formula  symmetry  system  functional  result  measured
Be4Cd2Se3Te3  P3m1, #156  (0001) biaxial strain, ε∥ = +2.4%, ε⊥ = 0  r2SCAN meta-GGA  calculated direct band gap 1.014 eV  -
carbon dioxide  Pbcn, #60  at p = 2 GPa  DD-RSH-CAM  calculated direct band gap 12.17 eV  -
Cd5MgSe4Te2  P3m1, #156  -  r²SCAN+rVV10  calculated direct band gap 0.630 eV  -
Br6In2RbY  R3, #146  lattice parameters set to RbYIn2Cl6 values  HSE06 hybrid DFT  calculated direct band gap 3.737 eV; mh* (harmonic average over directions) 1.049 m0  -
krypton  P6_3/mmc, #194  at p = 4 GPa  MS-B86bl  calculated direct band gap 8.745 eV  Kr (Fm-3m) at ambient pressure: optical gap 10.17 eV (n=1 exciton in vacuum-ultraviolet absorption)
CuAu-type In0.5Ga0.5P  -  -  PBE0@PBE  calculated direct band gap 2.431 eV  In0.5Ga0.5P (alloy, F-43m): band gap 1.9 eV (298 K, direct, random alloy (disordered Ga/In))
C3LuN6Sc  Cm, #8  -  vdW-DF-cx  calculated direct band gap 2.213 eV  -
AsCs2F6Rb  Fm-3m, #225  +2.4% (110) biaxial strain  HSE06 hybrid DFT  calculated direct band gap 5.805 eV; E_strain 2.522 meV atom⁻¹; ⟨σ∥⟩ (tension positive) 0.884 GPa  -
Ga2PN  Pmc21  -  HSE06 hybrid DFT  calculated direct band gap 1.047 eV; polycrystalline shear modulus in the Voigt-Reuss-Hill approximation 74.68 GPa; modulus of elasticity (Hill average) 187.2 GPa; isotropic Poisson ratio (VRH) 0.253; theoretical Vickers hardness (Hv, empirical model) 11.28 GPa; polycrystalline longitudinal elastic wave velocity vl 6.749 km/s  -
Rb2SrSn2S4  C2/m  -1% biaxial strain in the (001) plane  r²SCAN+rVV10  calculated direct band gap 1.147 eV  -
BaO12Sr3Zr4  P-42m, #111  +1% (001) biaxial strain  HSE06 hybrid DFT  calculated direct band gap 5.095 eV  -
Ge4PoSTe2  Fmm2, #42  +2.4% (001) biaxial strain  MN15  calculated direct band gap 1.981 eV  -
Pb2S2SeZn  Cmc2_1, #36  -1.5% (001) biaxial strain  r2SCAN meta-GGA  calculated direct band gap 1.824 eV  -
Nb2SbO7F  Cmmm  +1.5% biaxial strain in the (001) plane  HSE06 hybrid DFT  calculated direct band gap 3.508 eV; E_strain 8.904 meV atom⁻¹; ⟨σ∥⟩ (tension positive) 8.178 GPa  -
ZnP2  Pna21  -  HSE06 hybrid DFT  calculated direct band gap 2.594 eV  ZnP2 (P43212): smallest direct gap 2.46 eV (at an unstated temperature)
fcc argon  -  -  LDA (VWN)+SOC  calculated direct band gap 8.050 eV  band gap 14.15 eV